DFT results

1. NbAu4 intermetallic (I4/m), uniaxial [001] strain of -1.6%: DFT-r2SCAN lattice parameter a 6.453 angstrom, unit-cell parameter c 4.170 angstrom, mass density 16.84 g/cc, mean nearest-neighbour (NN) spacing 2.864 angstrom, shortest Au–neighbor distance in the first coordination shell 2.863 angstrom, maximum first-shell bond length around gold 2.966 angstrom
2. ordered GaTe0.75Se0.25 (Pm): r²SCAN+D3(BJ) lattice parameter a 6.915 angstrom, unit cell dimension b 4.001 angstrom, unit-cell parameter c 8.703 angstrom, mass density 5.294 g/cc, mean nearest-neighbour (NN) spacing 2.516 angstrom, lattice parameter β (conventional cell) 105.2 deg
3. Na2LiSb (P63/mmc): DFT-r2SCAN lattice parameter a 4.974 angstrom, unit-cell parameter c 9.601 angstrom, mass density 2.820 g/cc, mean nearest-neighbour (NN) spacing 3.006 angstrom, average distance from Na to its 11 nearest neighbors 3.269 angstrom
4. Ca6PtAg intermetallic (Amm2), uniaxial [010] strain of +2.25%: DFT-r2SCAN lattice parameter a 9.500 angstrom, unit cell dimension b 4.262 angstrom, unit-cell parameter c 12.86 angstrom, mass density 3.466 g/cc, mean nearest-neighbour (NN) spacing 3.074 angstrom, shortest Ag–neighbor distance in the first coordination shell 3.141 angstrom
5. Mg2S3O (P2_1): DFT-r2SCAN lattice parameter a 5.844 angstrom, unit cell dimension b 5.753 angstrom, unit-cell parameter c 5.859 angstrom, mass density 2.711 g/cc, mean nearest-neighbour (NN) spacing 2.004 angstrom, lattice parameter β (conventional cell) 90.30 deg
6. SrLaAuSTe2 (Cmcm), -0.8% (001) biaxial strain: DFT-r2SCAN lattice parameter a 4.380 angstrom, unit cell dimension b 14.54 angstrom, unit-cell parameter c 10.97 angstrom, mass density 6.756 g/cc, mean nearest-neighbour (NN) spacing 2.799 angstrom, shortest Au–neighbor distance in the first coordination shell 2.627 angstrom
7. CuHg2GaTe3S (Cm): DFT-PBEsol lattice parameter a 8.490 angstrom, unit cell dimension b 8.569 angstrom, unit-cell parameter c 7.447 angstrom, mass density 7.039 g/cc, mean nearest-neighbour (NN) spacing 2.471 angstrom, lattice parameter β (conventional cell) 124.2 deg
8. AcBr2I (Cmcm), uniaxial [010] strain of +3%: DFT-r2SCAN lattice parameter a 4.691 angstrom, unit cell dimension b 12.69 angstrom, unit-cell parameter c 9.540 angstrom, mass density 6.008 g/cc, mean nearest-neighbour (NN) spacing 3.234 angstrom, shortest Br–neighbor distance in the first coordination shell 3.184 angstrom
9. Zr2SiAsTe2 (P-4m2): r²SCAN+D3(BJ) lattice parameter a 3.728 angstrom, unit-cell parameter c 9.953 angstrom, mass density 6.492 g/cc, mean nearest-neighbour (NN) spacing 2.798 angstrom, shortest Zr–neighbor distance in the first coordination shell 2.787 angstrom, maximum first-shell bond length around zirconium 2.970 angstrom
10. CaMgSi (calcium magnesium silicide) (P4/nmm): DFT-r2SCAN lattice parameter a 4.381 angstrom, unit-cell parameter c 7.283 angstrom, mass density 2.197 g/cc, mean nearest-neighbour (NN) spacing 2.869 angstrom
11. hafnium germanide (Hf2Ge) (I4/mcm), uniaxial [110] strain of +0.5%: DFT-r2SCAN lattice parameter a 6.619 angstrom, unit-cell parameter c 5.272 angstrom, mass density 12.36 g/cc, mean nearest-neighbour (NN) spacing 2.765 angstrom, shortest Hf–neighbor distance in the first coordination shell 2.825 angstrom, maximum first-shell bond length around hafnium 3.552 angstrom [expt.: unstrained Hf2Ge (CuAl2 type, I4/mcm): a = 6.574, c = 5.361 Å]
12. CaLaZnIn intermetallic (F-43m): DFT-r2SCAN lattice parameter a 7.646 angstrom, mass density 5.337 g/cc, mean nearest-neighbour (NN) spacing 3.311 angstrom
13. Pb3SnS2Se2 (Cmmm), P = 4 GPa: DFT-r2SCAN lattice parameter a 8.358 angstrom, unit cell dimension b 11.84 angstrom, unit-cell parameter c 4.175 angstrom, mass density 7.739 g/cc, mean nearest-neighbour (NN) spacing 2.936 angstrom, shortest Pb–neighbor distance in the first coordination shell 2.954 angstrom
14. alpha-germanium(II) telluride, uniaxial [11-20] strain of +3%: DFT-r2SCAN lattice parameter a 4.195 angstrom, unit-cell parameter c 10.92 angstrom, mass density 5.886 g/cc, mean nearest-neighbour (NN) spacing 2.794 angstrom, shortest Ge–neighbor distance in the first coordination shell 2.794 angstrom, maximum first-shell bond length around germanium 3.318 angstrom [expt.: unstrained GeTe (R3m): a = 4.16, c = 10.677 Å (powder XRD), density 6.19 g/cm³ (298 K)]
15. ordered MgP0.5As1.5 (Cmc2_1): DFT-r2SCAN lattice parameter a 12.44 angstrom, unit cell dimension b 7.164 angstrom, unit-cell parameter c 6.560 angstrom, mass density 3.459 g/cc, mean nearest-neighbour (NN) spacing 2.386 angstrom, average distance from P to its 4 nearest neighbors 2.314 angstrom
16. ordered Sn0.125Si0.875 (Pmm2), P = 1.5 GPa: DFT-r2SCAN lattice parameter a 3.915 angstrom, unit cell dimension b 7.849 angstrom, unit-cell parameter c 5.548 angstrom, mass density 3.071 g/cc, mean nearest-neighbour (NN) spacing 2.368 angstrom, shortest Sn–neighbor distance in the first coordination shell 2.526 angstrom
17. lanthanum nickel platinum silicide (La4NiPt3Si4) (C2), P = 1.5 GPa: DFT-r2SCAN lattice parameter a 5.984 angstrom, unit cell dimension b 14.40 angstrom, unit-cell parameter c 5.985 angstrom, mass density 8.449 g/cc, mean nearest-neighbour (NN) spacing 2.630 angstrom, shortest Pt–neighbor distance in the first coordination shell 2.442 angstrom
18. scandium bismuth oxide (ScBiO3) (C2/m): DFT-r2SCAN lattice parameter a 11.04 angstrom, unit cell dimension b 3.972 angstrom, unit-cell parameter c 6.572 angstrom, mass density 7.013 g/cc, mean nearest-neighbour (NN) spacing 2.097 angstrom, lattice parameter β (conventional cell) 97.07 deg
19. NaNCO (R-3), P = 4 GPa: DFT-r2SCAN lattice parameter a 14.71 angstrom, unit-cell parameter c 5.698 angstrom, mass density 1.820 g/cc, mean nearest-neighbour (NN) spacing 1.457 angstrom, Na-site bond length averaged over the 2 nearest neighbours 2.262 angstrom
20. O1-nickel(IV) oxide (P-3m1): r²SCAN+D3(BJ) lattice parameter a 2.773 angstrom, mass density 5.146 g/cc, mean nearest-neighbour (NN) spacing 1.856 angstrom
21. Y2ScRh3Ni3In3 (Imm2), +0.5% (010) biaxial strain: DFT-r2SCAN lattice parameter a 4.636 angstrom, unit cell dimension b 13.80 angstrom, unit-cell parameter c 6.412 angstrom, mass density 8.517 g/cc, mean nearest-neighbour (NN) spacing 2.741 angstrom, shortest Rh–neighbor distance in the first coordination shell 2.684 angstrom
22. ordered In0.75Al0.25As (P3m1), +1.5% (0001) biaxial strain: DFT-HSE06 lattice parameter a 4.297 angstrom, unit-cell parameter c 13.83 angstrom, mass density 5.040 g/cc, mean nearest-neighbour (NN) spacing 2.589 angstrom, shortest As–neighbor distance in the first coordination shell 2.469 angstrom, maximum first-shell bond length around arsenic 2.660 angstrom
23. hafnium gallium nitride (Hf2GaN) (R3m), P = 10 GPa: DFT-r2SCAN lattice parameter a 3.135 angstrom, unit-cell parameter c 20.63 angstrom, mass density 12.51 g/cc, mean nearest-neighbour (NN) spacing 2.358 angstrom, shortest Hf–neighbor distance in the first coordination shell 2.194 angstrom, maximum first-shell bond length around hafnium 2.225 angstrom
24. fluorite-type cobalt disilicide: DFT-r2SCAN lattice parameter a 5.313 angstrom, mass density 5.098 g/cc, mean nearest-neighbour (NN) spacing 2.301 angstrom, average distance from Si to its 4 nearest neighbors 2.301 angstrom [expt.: a = 5.36 Å (fluorite, 298 K), density 4.9 g/cm³ (300 K)]
25. titanium niobium aluminum carbide (TiNb4AlC2) (P-6m2): DFT-r2SCAN lattice parameter a 3.094 angstrom, unit-cell parameter c 14.34 angstrom, mass density 6.570 g/cc, mean nearest-neighbour (NN) spacing 2.372 angstrom
26. Pt5Ni intermetallic (P4/mmm): DFT-PBEsol lattice parameter a 2.746 angstrom, unit-cell parameter c 11.36 angstrom, mass density 20.04 g/cc, mean nearest-neighbour (NN) spacing 2.663 angstrom
27. AgCu7 intermetallic (Fm-3m): DFT-r2SCAN lattice parameter a 7.316 angstrom, mass density 9.375 g/cc, mean nearest-neighbour (NN) spacing 2.587 angstrom
28. cesium potassium bismuth fluoride (CsK2BiF6) (R3), P = 6 GPa: DFT-r2SCAN lattice parameter a 6.603 angstrom, unit-cell parameter c 14.16 angstrom, mass density 4.976 g/cc, mean nearest-neighbour (NN) spacing 2.327 angstrom, shortest K–neighbor distance in the first coordination shell 2.446 angstrom, maximum first-shell bond length around potassium 2.570 angstrom
29. scandium indium fluoride (Sc2InF7) (Cmmm): DFT-r2SCAN lattice parameter a 6.534 angstrom, unit cell dimension b 10.77 angstrom, unit-cell parameter c 4.063 angstrom, mass density 3.923 g/cc, mean nearest-neighbour (NN) spacing 2.139 angstrom, average distance from Sc to its 7 nearest neighbors 2.081 angstrom
30. Hg2Zn4SeTe5 (P3m1): DFT-r2SCAN lattice parameter a 4.369 angstrom, unit-cell parameter c 21.63 angstrom, mass density 6.406 g/cc, mean nearest-neighbour (NN) spacing 2.635 angstrom
31. Na4OCl2 (I4/mmm): DFT-PBEsol lattice parameter a 4.421 angstrom, unit-cell parameter c 14.17 angstrom, mass density 2.144 g/cc, mean nearest-neighbour (NN) spacing 2.367 angstrom
32. ordered BaSe0.25Te0.75 (Pmmm): DFT-r2SCAN lattice parameter a 4.912 angstrom, unit cell dimension b 6.975 angstrom, unit-cell parameter c 9.858 angstrom, mass density 4.970 g/cc, mean nearest-neighbour (NN) spacing 3.443 angstrom, shortest Ba–neighbor distance in the first coordination shell 3.391 angstrom